Simulation summary

Q: What does vdW-DF-cx give for ZrTiSn2Se8 (P2/m)?
A: The DOS within ~0.4 eV of E_F is 0.333 states/eV per atom.

Q: What does DFT (r2SCAN) give for ordered Si1.5Ge0.5C (P6_3mc)?
A: The DOS within ~0.4 eV of E_F is 0.210 states/eV per atom.

Q: What does GFN1-xTB (tight binding) give for NbSSe (P-6m2) (biaxially strained by +1.5% in the (0001) plane)?
A: The DOS within ~0.4 eV of E_F is 1.059 states/eV per atom, the energy difference ΔE with respect to the unstrained lattice is 3.087 meV/atom and the average of the two in-plane principal stresses (tension taken as positive) is 1.631 GPa.

Q: What does DFT (PBE) give for Pd3Co5Si8 (Cm) (under uniaxial strain of +3% in the [100] direction, other dimensions fixed)?
A: The DOS within ~0.4 eV of E_F is 0.345 states/eV per atom, the energy difference ΔE with respect to the unstrained lattice is 9.441 meV/atom and the axial stress under uniaxial loading (tensile positive) is 7.619 GPa.

Q: What does AM05 give for VTaNbC3 (C2/m) (C2/m ordering, 56% unlike pairs)?
A: The DOS within ~0.4 eV of E_F is 0.429 states/eV per atom.

Q: What does DFT (PBE) give for Sn3Si7C2 (P3m1)?
A: The DOS within ~0.4 eV of E_F is 0.214 states/eV per atom.

Task: estimate the vdW-DF-cx result for ordered NiSi0.25Ge0.75 (Pmn2_1) (under uniaxial strain of +3% in the [001] direction, other dimensions fixed).
Answer: DOS within ~0.4 eV of E_F 0.317 states/eV per atom

Q: What does DFT (PBE) give for Hf3NbO8 (Pm-3m) (P = 4.5 GPa) (remark: doubtful: the average over energy may be far from the value at the Fermi level itself, and can even change the other way)?
A: The DOS within ~0.4 eV of E_F is 0.326 states/eV per atom.

Q: What does DFT (PBE) give for MnFePtNi (Pmmm) (+6.75% shear strain between [100] and [010])?
A: The DOS within ~0.4 eV of E_F is 0.893 states/eV per atom and the maximum local spin moment is 3.087 Bohr magnetons.

Task: estimate the DFT (PBE) result for Cu2NiO3 (P4_2/mmc) ([110] axis strained uniaxially by -1.2%).
Answer: DOS within ~0.4 eV of E_F 0.635 states/eV per atom, energy difference ΔE with respect to the unstrained lattice 0.333 meV/atom and axial stress under uniaxial loading (tensile positive) -0.576 GPa

Q: What does rev-vdW-DF2 give for TaZr2C2Si (P3m1)?
A: The DOS within ~0.4 eV of E_F is 0.329 states/eV per atom.

Q: What does DFT (PBEsol) give for ordered TiSi0.75Ge0.25 (Pmmm)?
A: The DOS within ~0.4 eV of E_F is 0.632 states/eV per atom.

Task: estimate the vdW-DF-cx result for Ta2MoO8 (Cmmm) (remark: doubtful).
Answer: DOS within ~0.4 eV of E_F 0.061 states/eV per atom

Q: What does DFT (LDA) give for Sn2Si6C5Ge3 (P3m1)?
A: The DOS within ~0.4 eV of E_F is 0.172 states/eV per atom.

Q: What does PBE+D3(BJ) give for Sb16Te3 (R-3m) (biaxially strained by +3% in the (0001) plane)?
A: The DOS within ~0.4 eV of E_F is 0.250 states/eV per atom, the energy difference ΔE with respect to the unstrained lattice is 14.46 meV/atom and the average of the two in-plane principal stresses (tension taken as positive) is 2.508 GPa.

Experiment gives unstrained Mn3SnN (Pm-3m) an ordered moment of 2.5 μB (powder, for Mn, 250 K, neutron diffraction).
Task: estimate the DFT (r2SCAN) result for Mn3SnN (R-3m) (biaxially strained by +1.6% in the (0001) plane).
Answer: DOS within ~0.4 eV of E_F 0.419 states/eV per atom and maximum local spin moment 2.986 Bohr magnetons

Task: estimate the DFT (PBE) result for KNi2In9 (P6/mmm) (biaxially strained by -1% in the (11-20) plane).
Answer: DOS within ~0.4 eV of E_F 0.344 states/eV per atom

Q: What does DFT (PBEsol) give for simple cubic Bi?
A: The DOS within ~0.4 eV of E_F is 0.618 states/eV per atom.

Task: estimate the DFT (r2SCAN) result for MoGeSi (Pnma).
Answer: DOS within ~0.4 eV of E_F 0.100 states/eV per atom

Q: What does DFT (PBEsol) give for W3AlC2 (P6_3/mmc)?
A: The DOS within ~0.4 eV of E_F is 0.637 states/eV per atom.

Q: What does DFT (PBEsol) give for ScMn2AlAs (I4mm) (ferromagnetic (001) sheets with alternating magnetization)?
A: The DOS within ~0.4 eV of E_F is 0.629 states/eV per atom, the maximum local spin moment is 2.144 Bohr magnetons and the total energy relative to the ferromagnetically initialized calculation is -13.04 meV per Mn atom.

Task: estimate the optB86b-vdW result for NbTe2 (Pa-3).
Answer: DOS within ~0.4 eV of E_F 1.317 states/eV per atom

Task: estimate the DFT (PBEsol) result for SrHfMn2Ga10 (Pmmm) (biaxially strained by +1.2% in the (001) plane).
Answer: DOS within ~0.4 eV of E_F 0.617 states/eV per atom

Task: estimate the DFT (r2SCAN) result for ordered Si0.5Sn0.5 (P3m1).
Answer: DOS within ~0.4 eV of E_F 0.084 states/eV per atom

Q: What does AM05 give for TaSn (P-6m2)?
A: The DOS within ~0.4 eV of E_F is 1.167 states/eV per atom.

Task: estimate the PW91 result for WRuN2 (P3m1).
Answer: DOS within ~0.4 eV of E_F 0.538 states/eV per atom

Q: What does DFT (PBE) give for Ta3Co8Al (R3m)?
A: The DOS within ~0.4 eV of E_F is 1.318 states/eV per atom, the spin polarization around the Fermi energy is -22.15 % and the maximum local spin moment is 0.493 Bohr magnetons.

Q: What does DFT (PBEsol) give for Fe2CoNiB4 (Pm) (+1.8% shear strain between [001] and [010])?
A: The DOS within ~0.4 eV of E_F is 0.566 states/eV per atom, the spin polarization around the Fermi energy is -34.34 %, the maximum local spin moment is 0.779 Bohr magnetons, the energy difference ΔE with respect to the unstrained lattice is 1.614 meV/atom and the shear stress τ is 3.755 GPa.

Task: estimate the DFT (r2SCAN) result for L12 Fe3Pd (Pm-3m) (FM state).
Answer: DOS within ~0.4 eV of E_F 0.891 states/eV per atom, spin polarization around the Fermi energy -71.40 % and maximum local spin moment 3.040 Bohr magnetons

Task: estimate the RPBE result for Ta3Mo3C4 (P3m1).
Answer: DOS within ~0.4 eV of E_F 0.478 states/eV per atom

Task: estimate the DFT (r2SCAN) result for Ti7PdSi8 (Pm).
Answer: DOS within ~0.4 eV of E_F 0.526 states/eV per atom

Task: estimate the PBE+D2 result for Sn7Si5 (P3m1).
Answer: DOS within ~0.4 eV of E_F 0.192 states/eV per atom